magnesite (MgCO3) (R-3c), on the r2SCAN structure
functional: AFQMC, under hydrostatic pressure
remark: in a supercell of 10 atoms, carried to the infinite crystal by the RPA
K_0: 114 GPa
expt.: bulk modulus = 102.8 GPa (magnesite, 298 K)

cubic zirconium tungstate (#198)
functional: BLYP
average volume per atom: 18.6 Å^3/atom
expt.: volume = 17.44 Å³/atom (diffraction)

rock-salt BaO (Fm-3m)
functional: revPBE+D3
highest zone-center phonon frequency with LO-TO splitting: 394 cm⁻¹
ω_LO(Γ): 394 cm⁻¹
expt.: zone-centre LO phonon = 425 cm⁻¹ (cubic)

CsGdCdSe3 (Cmcm)
functional: rev-vdW-DF2
formation energy from the elements: -1.40 eV per atom

1T-CrTe2 (P-3m1)
functional: r²SCAN+D3
remark: D3 may have made this false
average volume per atom: 25.7 Å^3/atom

orthorhombic yttrium orthoferrite (#62)
functional: revPBE
remark: the highest polar mode's
ν_TO(Γ): 502 cm⁻¹

Pb2NbO2(SeO3)2Cl (#4)
functional: RPBE
remark: it relaxed far from the starting structure
average volume per atom: 19.5 Å^3/atom
expt.: volume = 16.40 Å³/atom (293 K, diffraction)

La3Ni (Pnma)
functional: PBE
average volume per atom: 30.4 Å^3/atom

2D layered perovskite cesium antimony iodide
functional: PBEsol
formation energy from the elements: -0.90 eV per atom

Bi4GeTe7 (#164)
functional: r²SCAN0
a-axis lattice constant: 4.354 Å
unit cell dimension c: 25.148 Å
expt.: a = 4.36 Å (GeSb4Te7 type, trigonal)

orthorhombic copper germanate
functional: PBEsol+U
remark: on the crystal relaxed again in that, with a U of 7 eV on Cu
ε(0): 7.7

stibnite Sb2S3 (Pnma)
functional: r2SCAN
formation energy from the elements: -0.31 eV per atom
expt.: formation enthalpy = -36 kcal/mol (298 K)

orthorhombic bismuth tungstate (#29)
functional: SCAN
formation energy from the elements: -1.74 eV per atom
expt.: formation enthalpy = -1.659 eV/atom (oxide-melt solution calorimetry)

L21 Pd2MnSn
functional: HSE06
a-axis lattice constant: 6.422 Å
expt.: a = 6.38 Å (L21, 298 K)

Cr2SiO4 (Fddd)
functional: r2SCAN
average volume per atom: 10.9 Å^3/atom
expt.: volume = 10.89 Å³/atom (diffraction)

vanadyl molybdate (VMoO5) (#85)
functional: HSE06
calculated direct gap E_g^dir: 3.31 eV
expt.: band gap = 1.6 eV (photoacoustic spectroscopy)

Na6Si3OS8 (#14)
functional: BEEF-vdW
average volume per atom: 22.6 Å^3/atom

CdCl2-type nickel chloride
functional: vdW-DF2
remark: in its own antiferromagnetic order
net spin moment: 0.00 Bohr magnetons per atom

MnP-type NiSi (Pnma)
functional: optB86b-vdW
K_0: 171 GPa
expt.: bulk modulus = 165 GPa (powder, 300 K, synchrotron X-ray diffraction in a diamond anvil cell)

BaMgF4 (Cmc21)
functional: AM05, Reuss's bound, as under hydrostatic pressure
K_0: 55 GPa
expt.: bulk modulus = 60.65 GPa (orthorhombic, 293 K, adiabatic, Hill average of measured single-crystal constants, ultrasonic pulse)

cobalt monoboride (CoB) (#62)
functional: BEEF-vdW, with its ensemble's spread
formation energy from the elements: -0.34 eV per atom

Ta2NiS5 (Cmcm)
functional: PBEsol
average volume per atom: 19.6 Å^3/atom

Pb7O4(BO3)Br3 (#15)
functional: r2SCAN
a-axis lattice constant: 16.480 Å
unit cell dimension b: 8.953 Å
unit cell dimension c: 21.557 Å

rock-salt AgF (Fm-3m)
functional: OFR2
remark: without LO-TO splitting
highest optical phonon frequency at Γ: 193 cm⁻¹
expt.: zone-centre TO phonon = 5.1 THz (NaCl structure)

thallium(I) oxide (Tl2O) (#166)
functional: optB86b-vdW
average volume per atom: 23.2 Å^3/atom
expt.: volume = 22.51 Å³/atom (diffraction)

zinc-blende CdSe (F-43m)
functional: LDA
formation energy from the elements: -0.55 eV per atom
expt.: CdSe (P63mc): formation enthalpy = -32.6 kcal/mol (300 K)

Ba2SmInSe5 (#36)
functional: PBE0
a-axis lattice constant: 4.307 Å
unit cell dimension b: 19.123 Å
unit cell dimension c: 13.436 Å
expt.: a = 4.287, b = 18.805, c = 13.25 Å (153 K, diffraction, on the paper's own axes)

cobalt niobate (CoNb2O6) (#60)
functional: r²SCAN+D4
formation energy from the elements: -2.59 eV per atom

CuSO4·5H2O (P-1), on the r2SCAN+rVV10 structure
functional: r²SCANh
calculated energy band gap: 3.42 eV

strontium tetraborate (SrB4O7) (#31)
functional: rVV10
average volume per atom: 8.6 Å^3/atom
expt.: volume = 8.42 Å³/atom (diffraction)

C15 TaCo2 (#227)
functional: vdW-DF3-opt2
net spin moment: 0.20 Bohr magnetons per atom

delafossite CuInO2 (R-3m)
functional: HSE06
highest zone-center phonon frequency with LO-TO splitting: 721 cm⁻¹